Computed values

compound, symmetry, system, theory, remark, result, expt.
InGa3P2Sb2, C2, -, HSE06, -, mean electron effective mass 0.08 electron masses, -
tetragonal Ca2AgCu3Sn4, "P-4m2, No. 115", "neutral Ca monovacancy, 30-atom cell", r²SCAN, -, density of states within about 0.4 eV of the Fermi level 0.422 states/eV per atom, -
cubic VAl12, "Im-3, No. 204", "Al-site Hg, 1 in 24", HSE06, -, substitution energy 0.7 eV, -
Mg5SSe4, Imm2, -, PBEsol, -, volume 25 Å³ per atom, -
Ti4AlSiC2, P-6m2, "(11-20) surface, 4.5 Å film", N12, doubtful: it includes the strain energy of another functional's geometry, surface energy 2.7 J/m², -
orthorhombic HfNb2IrO8, "Cmmm, No. 65", "(1 0 0) face, 10.2 Å film", r²SCAN, -, density of states within about 0.2 eV of the Fermi level 0.389 states/eV per atom, -
Ca2RuNiGe2, P-4m2, -, r²SCAN, -, lattice constant a 4.109 Å; lattice constant c 6.950 Å, -
monoclinic Au2Ag3In2, "C2/m, No. 12", "(0 0 1) face, 13.1 Å film", r²SCAN, -, surface energy 0.7 J/m², -
orthorhombic W3CoB3, "Cmcm, No. 63", "neutral Co monovacancy, 42-atom cell", PBEsol, -, density of states within about 0.4 eV of the Fermi level 0.382 states/eV per atom, -
monoclinic Bi2InSe4I, "C2/m, No. 12", "neutral Kr interstitial defect, 24-atom cell", HSE06, -, computed widest gap near the Fermi level 1.451 eV; computed gap between filled and empty levels 1.451 eV, -
hexagonal CaNi6As4, "P-6m2, No. 187", "Ni-site Zn (11-fold site), 1 in 18", rMS-RPBEl, -, density of states within about 0.4 eV of the Fermi level 0.554 states/eV per atom, -
monoclinic Ca6ZnAl, "C2/m, No. 12", "neutral Ca monovacancy (12-fold site), 32-atom cell, from the pure elements", PET-MAD-S 1.6 (machine-learned potential), -, formation energy 0.9 eV, -
tetragonal Ti4CoGe3, "I4/mcm, No. 140", "(1 0 1) face, 4.4 Å film", HSE06, -, computed band gap 0.0 eV, -
AmI2, P21/c, -, HSE06, -, largest spin moment on one atom 6.721 μB, -
palmierite-type Ba3Nb2O8, -, "O-site Si (2-fold site), 1 in 32", PBEsol, -, substitution energy 8.0 eV, -
orthorhombic KNaTaNbO6, "Pmmm, No. 47", -, r²SCAN, doubtful: the cell and its end members may not have kept one structure, energy of mixing from KNaNb2O6 and KNaTa2O6 in the P4/mmm structure 0.281 meV/atom, -
tetragonal MgCdZnO3, "P-4m2, No. 115", "O-site N (next to 2 Cd and 2 Zn), 1 in 24", PBEsol, -, net spin moment of the cell 1 μB; largest spin moment on one atom 0.429 μB, -
Nb5Al, Cmmm, -, PBEsol, -, formation energy -0.1 eV per atom, -
MnP-type ZrTe, Pnma, -, PBEsol, -, density of states within about 0.2 eV of the Fermi level 0.407 states/eV per atom, -
rhombohedral ScTlSe2, "R-3m, No. 166", -, PBEsol, -, computed band gap 0.3 eV, -
tetragonal Mg3TaIr4, "P4/mmm, No. 123", "neutral Mg monovacancy (site 1 of 3), 32-atom cell", OFR2, -, density of states within about 0.4 eV of the Fermi level 0.346 states/eV per atom, -
orthorhombic La2Co5B4, "Fmmm, No. 69", "Co-site Rh (site 2 of 3), 1 in 15", PBEsol, -, substitution energy -0.4 eV, -
trigonal Fe2Te, "P-3m1, No. 164", "sheet, 1 layer", rVV10, -, work function 4.2 eV, -
BaSr2Pd2, Cmc21, "(100) surface, 8.9 Å film", r²SCAN, -, mean distance to the nearest neighbour 2.944 Å; distance between the film's outermost nuclei 7.171 Å; shortest distance between two atoms 2.728 Å, -
α-PbO2-type stannic oxide, -, -, HSE06, -, computed band gap 3.2 eV, "SnO2 (Pbcn): band gap 3.74 eV (film, optical transmission)"
vanadium diselenide, -, "Se-site I in a sheet, 1 in 24", PBEsol, "doubtful: the moment doesn't fit the electron count, so bands are partly filled on this k-mesh", net spin moment of the cell 10.75 μB; largest spin moment on one atom 0.835 μB, -
cubic FeCo2Ga, "Fm-3m, No. 225", "(1 1 0) face, 6.0 Å film", PBEsol+DMFT, -, computed band gap 0.0 eV, "bulk FeCo2Ga (Fm-3m): band gap 0 eV (metallic, no gap)"
orthorhombic Ag2Au6Sn, "Imm2, No. 44", -, SCAN, -, density of states within about 0.4 eV of the Fermi level 0.296 states/eV per atom, -
orthorhombic Ti2TaMoCo8, "Pmm2, No. 25", "Ti-site Zr (next to 12 Co, 2 Ta and 2 Ti), 1 in 4", PBEsol, doubtful, net spin moment of the cell 5.008 μB, -
Mg2CuAs2O8, P-1, -, PBEsol+D3(BJ), -, largest spin moment on one atom 0.582 μB, -
YZr4Ru5, P4/mmm, "(110) surface, 6.9 Å film", HSE06, -, work function 4.2 eV, -
tetragonal FeCo5Ni2, "I4/mmm, No. 139", -, PBEsol, -, bulk modulus 232 GPa, -